Simulation summary

DFT-HSE06 predicts that a cobalt(II) pyrovanadate(110) slab (C2/m, No. 12) (9.8 Å slab) has a calculated bandgap energy of 3.3 eV.
DFT-PBEsol predicts that the point defect Na_Cu in stannite-type copper cadmium tin selenide (substitution level 1/8) has a calculated largest energy gap near the Fermi level of 0.488 eV and a calculated E_gap (HOMO-LUMO) of 0.000 eV. As measured, undoped Cu2CdSnSe4 (I-42m) has a band gap of 0.96 eV.
DFT-r2SCAN predicts that the point defect V_Zn^{×} (site 1 of 3) in Ba2Pt3PdZn4 (P-4m2, No. 115) (30-atom simulation cell) has an average outward displacement of the defect's nearest neighbors of 0.128 Å and a max. displacement of host atoms of 0.128 Å.
vdW-DF-C09 gives the point defect V_Cu^{×} in CuAsSe (Pnma, No. 62) (24-atom host supercell, chemical potentials taken from the elemental phases) a formation enthalpy of -0.1 eV.
rVV10 gives the point defect H_i^{×} in NbVI6 (P-31m, No. 162) (24-atom simulation cell) (remark: doubtful: the moment doesn't fit the electron count, so bands are partly filled on this k-mesh) a near-Fermi-level density of states (DOS, window half-width ≈ 0.4 eV) of 0.645 states/eV per atom, a spin polarization near EF of 58.49 %, a total spin magnetic moment of the cell of 7.84 Bohr magnetons and a largest atomic spin magnetic moment of 2.204 Bohr magnetons.
DFT-r2SCAN predicts that the (100) surface of Cs2VF4 (I4/mmm) (10.6 Å film) (remark: not the ground state) has a valence band maximum below the vacuum level of 1.4 eV.
DFT-PBEsol predicts that the (100) surface of Co2Pt4Ni3 (C2/m) (12.2 Å film) has a magnetization M of 0.8 μB/atom.
BEEF-vdW predicts that a MnCuGa(11-20) slab (P63/mmc, No. 194) (8.2 Å slab) (remark: doubtful: it includes the strain energy of another functional's geometry) has a surface energy σ of 1.3 J/m^2.
DFT-r2SCAN predicts that the point defect S_F (site 1 of 2) in In2TiF6 (C2/m, No. 12) (substitution level 1/18) (remark: doubtful: it includes the strain energy of another functional's geometry) has a substitution energy of 4.3 eV.
DFT-r2SCAN predicts that a LiYCu2P2(10-10) slab (P-3m1, No. 164) (6.8 Å slab) has a vacuum work function of 4.4 eV.
HISS predicts that an Y2ScZn(110) slab (P4mm, No. 99) (12.1 Å slab) (remark: doubtful: it includes the strain energy of another functional's geometry) has a surface energy σ of 1.1 J/m^2.
DFT-PBEsol predicts that the point defect V_Zn^{×} (site 2 of 5) in Mg3Zn5S5Se3 (P3m1, No. 156) (48-atom simulation cell) has a calculated largest energy gap near the Fermi level of 1.621 eV and a calculated E_gap (HOMO-LUMO) of 0.000 eV.
r2SCAN-L gives the point defect Ge_P (next to 1 B) in InAlBP3 (P3m1, No. 156) (substitution level 1/27) (remark: doubtful: it includes the strain energy of another functional's geometry) a substitution energy of 2.2 eV.
PET-OMat-S (machine-learned potential) gives FeGe2 (P42/mnm) an arithmetic mean of the Voigt and Reuss shear moduli of 60.55 GPa, a Hill Young's modulus EH of 155.3 GPa, a C11 of 172.1 GPa, a C12 of 139.6 GPa, a C13 of 60.38 GPa and a C33 of 209.1 GPa.
DFT-PBEsol predicts that a MgSc2Au2(100) slab (P4/mbm, No. 127) (11.5 Å slab) has a surface energy σ of 1.5 J/m^2.
PET-OMAD-S (machine-learned potential) predicts that Ag2SnSe2Te (Cmc21, No. 36) has a heat of formation of -0.1 eV atom⁻¹.
PET-OMat-S (machine-learned potential) predicts that the point defect Te_Cl^{×} in a sheet of SbTeCl (36-atom host supercell, chemical potentials taken from the elemental phases) has a formation enthalpy of 1.6 eV.
DFT-HSE06 gives a Sr2Au(001) slab (Pnnm, No. 58) (4.5 Å slab) a calculated bandgap energy of 0.0 eV.
rVV10 predicts that a sheet of RhTeBr (C2/m) (2 layers) has a valence band maximum below the vacuum level of 5.3 eV.
HISS predicts that the (101) surface of YHf2Rh3 (P4/mmm) (9.2 Å film) has a near-Fermi-level density of states (DOS, window half-width ≈ 0.2 eV) of 0.433 states/eV per atom.
DFT-r2SCAN gives the point defect Pt_Rh (site 1 of 3) in Ru4Rh3Co5 (P3m1, No. 156) (16.7% Pt doping) a unit cell dimension a of 2.654 Å, a c lattice constant of 24.97 Å, an average distance from the dopant site to its 12 nearest neighbors of 2.699 Å and a relative variation of the volume per atom of 0.565 %.
DFT-PBEsol predicts that the point defect Br_Te in USbTe (P4/nmm, No. 129) (substitution level 1/8) has a substitution energy of 0.0 eV.
DFT-HSE06 predicts that Pt substituting for Ni in YbNi2Si2 (I4/mmm) (1 in 10) has a near-Fermi-level density of states (DOS, window half-width ≈ 0.4 eV) of 0.499 states/eV per atom.
DFT-r2SCAN predicts that Zr6In2N (Fm-3m, No. 225) has a volume per atom of 20 A^3/atom.